Computed values

At the DFT-LDA level, trigonal Nb2WMoCo8 (P3m1) shows a computed bandgap energy of 0.00 eV.
According to DFT (PBEsol), Fe2Sb3 (R-3c) has a bulk modulus K of 118 GPa.
At the MACE-MPA-0 (machine-learned potential) level, CuSn2Sb3 (Cm) shows a mean atomic volume of 32.0 Å3/atom.
According to rVV10, triclinic C4H5N3Se5 (P-1) has a mean atomic volume of 15.7 Å3/atom.
At the DFT (PBEsol) level, triclinic Au2Pd4Sn3 (P-1) shows a mean atomic volume of 17.7 Å3/atom.
At the r2SCAN+rVV10 level, MgSn2Br6 (C2/m) shows a formation energy per atom of -1.31 eV atom⁻¹.
According to MACE-MPA-0 (machine-learned potential), monoclinic CrCo2 (Cm) has a bulk modulus K of 213 GPa.
At the MACE-MPA-0 (machine-learned potential) level, monoclinic In2MnHf2S6 (C2/m) shows a Hill-averaged shear modulus GH of 16.43 GPa, a Young's modulus (Voigt–Reuss–Hill average) of 41.68 GPa, a ν_VRH of 0.269, an aggregate compressional wave velocity VP of 3.180 km/s, a polycrystalline shear wave velocity of 1.788 km/s and a Debye temperature (elastic) of 204.0 K.
According to hybrid DFT (HSE06), orthorhombic BaTl2O4 (Cmcm) (+1.5% uniaxial strain along [001]) has a computed minimum direct energy gap of 1.309 eV.
At the hybrid DFT (HSE06) level, PtTi (Pnma) (remark: doubtful: it includes the strain energy of another functional's geometry) shows a formation energy per atom of -1.05 eV atom⁻¹.
According to MACE-MPA-0 (machine-learned potential), NaLaTi2O6 (P4/mmm) (remark: without LO-TO splitting) has a highest phonon wavenumber at q = 0 (without LO–TO splitting) of 781 1/cm.
According to DFT (r2SCAN), ramsdellite titanium(IV) oxide (-1.2% uniaxial strain along [001]) has a mean atomic volume of 11.3 Å3/atom. Experiment gives unstrained TiO2 (Pnma) a volume of 11.43 Å³/atom (diffraction).
At the r2SCAN0 level, InSeCl7 (P1) (at 3 GPa) shows a computed minimum direct energy gap of 5.057 eV.
According to DFT (PBEsol), orthorhombic Y2S2Se (Immm) (on the lattice of Bi2S2Se) (remark: doubtful) has a hole effective mass (harmonic mean over directions) of 0.428 m_e.
According to DFT (PBEsol), trigonal Mg3Cd2ZnSe6 (P3m1) has an elastic stiffness coefficient c13 of 36.90 GPa, an elastic stiffness coefficient c33 of 82.17 GPa, an elastic stiffness coefficient c44 of 13.46 GPa, a ν_VRH of 0.362, an aggregate compressional wave velocity VP of 4.034 km/s and a polycrystalline shear wave velocity of 1.875 km/s.
According to HSE06+D3, trigonal Hf3Br2Cl4 (P3m1) (-1.5% biaxial strain in the (0001) plane) has a lattice strain Δd/d0 of the (0001) planes of 0.629 %.
At the HSE06+D3(BJ) level, orthorhombic Se (elemental selenium) (Cmme) (at 4.5 GPa) (remark: doubtful: the cell's symmetry or starting geometry may have kept it from a lower structure) shows a mean atomic volume of 20.6 Å3/atom. In the lab, Se (P21/c) at ambient pressure shows a volume of 28.47 Å³/atom (173 K, diffraction).
According to DFT (r2SCAN), hexagonal Ni2Ge (dinickel germanide) (P-62m) has a mean atomic volume of 11.7 Å3/atom.
According to rSCAN, trigonal Cd2Mn2SeTe3 (P3m1) has a largest on-site spin moment of 4.378 μB.
According to DFT (r2SCAN), orthorhombic Rh5Sn3 (Cmmm) (-2.4% biaxial strain in the (001) plane) has a d_max from Rh to its first coordination shell of 3.063 angstrom and a lattice strain Δd/d0 of the (001) planes of 2.418 %.
According to GLLB-SC, trigonal Ga4Al4Te3SeS4 (P3m1) (-1.5% uniaxial strain along [11-20]) has a computed minimum direct energy gap of 1.696 eV.
According to rev-vdW-DF2, trigonal Sr2SeI2 (P-3m1) has an optical constant k at λ = 193 nm of 1.502.
According to DFT (PBEsol), monoclinic CoPSe (cobalt phosphoselenide) (P2_1/c) has a mean atomic volume of 14.4 Å3/atom.
At the SevenNet-l3i5 (machine-learned potential) level, triclinic Hg2Ge2PAs3 (P1) (C2 order with 50% unlike pairs) shows a mean atomic volume of 25.8 Å3/atom.
At the BEEF-vdW level, monoclinic V2OF5 (C2) (-3.6% biaxial strain in the (001) plane) shows an electronic DOS in a window of about ±0.2 eV centered on the Fermi energy of 0.614 states/eV per atom, a spin polarisation in the vicinity of the Fermi level of 100 % and a largest on-site spin moment of 1.508 μB.
According to DFT-LDA, AlB2-type magnesium diboride (remark: without LO-TO splitting) has a highest phonon wavenumber at q = 0 (without LO–TO splitting) of 701 1/cm.
According to LAK, hexagonal Pd3InSn2 (P-6m2) (remark: doubtful: it includes the strain energy of another functional's geometry) has a formation energy per atom of -0.30 eV atom⁻¹.
At the PET-MAD-S 1.6+D3(BJ) (machine-learned potential) level, orthorhombic NaBiS2 (sodium bismuth disulfide) (Pmmn) shows an energy relative to the ordered I41/amd structure of -6.199 meV/atom.
According to BLYP, Hf2VSi2 (P4/mbm) has a computed bandgap energy of 0.00 eV.
According to BLYP, cubic ordered CdTe0.75Se0.25 (P-43m) (+1.6% biaxial strain in the (001) plane, other dimensions held) has a computed minimum direct energy gap of 0.371 eV.
According to DFT-LDA, trigonal ordered HfS1.5Te0.5 (P3m1) has an electronic DOS in a window of about ±0.2 eV centered on the Fermi energy of 0.249 states/eV per atom.
According to HSE06+D3, triclinic C10H6Se2 (P-1) (-1% biaxial strain in the (001) plane) has a computed bandgap energy of 3.07 eV.